Simulation summary

At the SCAN level, Ca2Ta2O7 (calcium pyrotantalate) in Fd-3m shows a volume per atom of 12.9 Å^3/atom. Measurements on it find a volume of 12.67 Å³/atom (diffraction).
According to PBEsol+D3(BJ), Cd4Sb2Te in I4/mmm has a volume per atom of 30.1 Å^3/atom.
At the r²SCAN+rVV10 level, CaAt2 in P-3m1 (+3% biaxial strain in the (0001) plane) shows a volume per atom of 44.9 Å^3/atom.
According to HSE, MgLuCu2 in Amm2 has a volume per atom of 19.1 Å^3/atom.